Crystal	Space group	Functional	Atomic volume [Å³ per atom]	experiment
NdFe₃(BO₃)₄	R32	r2SCAN+U	10.2	volume = 10.07 Å³/atom (diffraction)
LiAg3O2	Ibam	r²SCAN	14.0	volume = 14.10 Å³/atom (diffraction)
AgHg₂InS₄	I4̄2m	r2SCAN+rVV10	24.9	-
Na2BaSi2O6	P21	r²SCAN	14.1	volume = 14.02 Å³/atom (diffraction)
Tl₂HgSiSe₄	I4̄2m	r2SCAN+rVV10	26.8	-
MnHfF₆	R3̄	r2SCAN+U	16.2	-
ScWN₃	R3c	r²SCAN	11.6	-
layered perovskite Sr2RuO4	I4/mmm	r²SCAN	13.7	volume = 13.64 Å³/atom (diffraction)
CrP₃O₉	C2/c	r2SCAN+U	12.3	CrP3O9 (Cc): volume = 11.93 Å³/atom (diffraction)
Ba₂ZnIrO₆	Fm3̄m	r²SCAN	13.3	-
Bi2Se3	P21/m	r2SCAN+rVV10	30.8	Bi2Se3 (R-3m): volume = 28.38 Å³/atom (diffraction)
Zn₃In₂S₆	P3m1	r2SCAN+rVV10	21.3	volume = 22.29 Å³/atom (diffraction)
SrZnGe₂O₆	C2/c	r²SCAN	14.4	-
EuBi₂O₄I	P4/mmm	r²SCAN	18.9	volume = 18.52 Å³/atom (diffraction)
BiIn₂S₄	Imma	r2SCAN+rVV10	25.6	-
Mn₂TiTe₆	C2/m	r2SCAN+rVV10	27.5	-